Simulation summary

Ruddlesden-Popper F7K3Zn2
functional: DFT-r2SCAN
magnetic moment: 0.00 μB per atom

BaO5Ti2 (C2)
functional: r²SCAN+rVV10
volume: 12.6 Å³ per atom
expt.: volume 12.70 Å³/atom (293 K, diffraction)

Zn8TeSe7 (F-43m), (100) surface
functional: DFT-r2SCAN
surface energy: 0.55 J/m²

AgAlCd2S4 (I-42m)
functional: DFT-r2SCAN
bulk modulus: 64 GPa

Cd2Te3Zn (Cc)
functional: r²SCAN+rVV10
lattice thermal conductivity along a at 300 K by the Boltzmann equation in r2SCAN: 4.29 W/(m K)
lattice thermal conductivity along b at 300 K by the Boltzmann equation in r2SCAN: 3.78 W/(m K)
lattice thermal conductivity along c at 300 K by the Boltzmann equation in r2SCAN: 3.82 W/(m K)
free path beyond which half of the heat is carried at 300 K by the Boltzmann equation in r2SCAN: 147.9 nm
mean lattice thermal conductivity with one isotope of each element at 300 K by the Boltzmann equation in r2SCAN: 4.00 W/(m K)
share of the heat-carrying phonons' scattering that is by four-phonon collisions at 300 K by the Boltzmann equation in r2SCAN: 23.2 %

BaLaMgRuO6 (F-43m), (110) surface
functional: DFT-r2SCAN
surface energy: 1.24 J/m²

Ca2NdO6Ta (P21)
functional: DFT-r2SCAN
volume: 13.4 Å³ per atom

ordered Ta0.5Nb0.5O2 (I41md)
functional: DFT-HSE06
magnetic moment: 0.00 μB per atom

Ti3PtC (Cmcm)
functional: DFT-r2SCAN
bulk modulus: 188 GPa

BCa2N (C2/m)
functional: DFT-r2SCAN
bulk modulus: 44 GPa

Co7Mn (I4/mmm)
functional: DFT-r2SCAN
magnetic moment: 2.08 μB per atom

AsGa2Pt8 (001) surface (P4/mmm)
functional: DFT-r2SCAN
surface energy: 1.16 J/m²

CaO4Y (Cm)
functional: DFT-HSE06
highest vibration at Γ, without the longitudinal shift, in HSE06: 1294 cm⁻¹
scattering efficiency of the strongest Raman line above 50 cm⁻¹ in HSE06: 159.1 10⁻⁹ per cm and steradian
scattering efficiency of all the Raman lines above 50 cm⁻¹, longitudinal ones aside, in HSE06: 452.4 10⁻⁹ per cm and steradian
share of the strongest Raman line in the spectrum's area, in HSE06: 35 %
frequency of the strongest Raman line in HSE06: 1294 cm⁻¹

Hf3Si4Zr2 (100) surface (P41212)
functional: DFT-r2SCAN
surface energy: 2.11 J/m²

Nd3O7Ta (Cmcm)
functional: r²SCAN+rVV10
remark: 4f moments left out
magnetic moment: 0.00 μB per atom

BaZnOSe (Cmcm)
functional: a fit to the RPA's screening (on r²SCAN's bands)
inverse range of the screening: 1.29 Å⁻¹